DFT results

Compound, Space group, System, Theory, Result, measured
Ga₅N₃PAs, Imm2, -, GGA-PBEsol, electronic density of states near the Fermi level (within about 0.2 eV) 0.074 states/eV per atom; VRH shear modulus G 63.57 GPa; aggregate Young's modulus Y (VRH) 163.2 GPa; polycrystalline Poisson's ratio ν (Hill average) 0.284; empirically estimated Vickers hardness 9.599 GPa; polycrystalline longitudinal sound velocity 6.145 km s⁻¹, -
body-centered tetragonal indium, -, -0.8% [110] uniaxial strain, GGA-PBEsol, "electronic density of states near the Fermi level (within about 0.2 eV) 0.422 states/eV per atom; average Fermi velocity 15.82 10⁵ m/s; isotropically averaged Drude plasma energy 10.54 eV; directionally averaged resistivity–mean free path product 7.322 10⁻¹⁶ Ω m²; ΔE vs. the undeformed cell 0.268 meV/atom; σ (uniaxial, tension positive) -0.437 GPa", unstrained In (I4/mmm): plasma energy 10.9 eV (unrestricted Drude plus two-Lorentz fit)
Cu3Au-type Ni₃Pt, -, +2% biaxial strain parallel to (110), MEAM (force field), lowest optical phonon frequency at Γ (imaginary shown as negative) 149.9 cm⁻¹, -
CdZn₃Mg₂S₂Se₄, P1, -, PET-OMat-S+D3(BJ) (machine-learned potential), VRH shear modulus G 20.75 GPa; aggregate Young's modulus Y (VRH) 55.72 GPa; highest Gamma-point phonon wavenumber of the calculated cell 359.6 cm⁻¹; mixing enthalpy with respect to Cmc21 MgCd₂SSe₂ and Cmc21 MgZn₂SSe₂ 3.316 meV/atom; polycrystalline Poisson's ratio ν (Hill average) 0.343; polycrystalline longitudinal sound velocity 4.469 km s⁻¹, -
Nb5Ta, C2/m, -, HSE06 hybrid DFT, lowest optical phonon frequency at Γ (imaginary shown as negative) 100.3 cm⁻¹, -
WRuN, Imma, -, r2SCAN+SOC, volume 12 Å^3/atom, -
Zn₂AuAgZr₂, P6̄m2, under 7.5 GPa, rVV10, electronic density of states near the Fermi level (within about 0.2 eV) 0.518 states/eV per atom, -
BiInO₄, Cmmm, +0.75% biaxial strain parallel to (001), HISS, "calculated direct gap Eg,dir 2.126 eV; ΔE vs. the undeformed cell 1.235 meV/atom; average of the two in-plane principal stresses (tension taken as positive) 2.025 GPa", -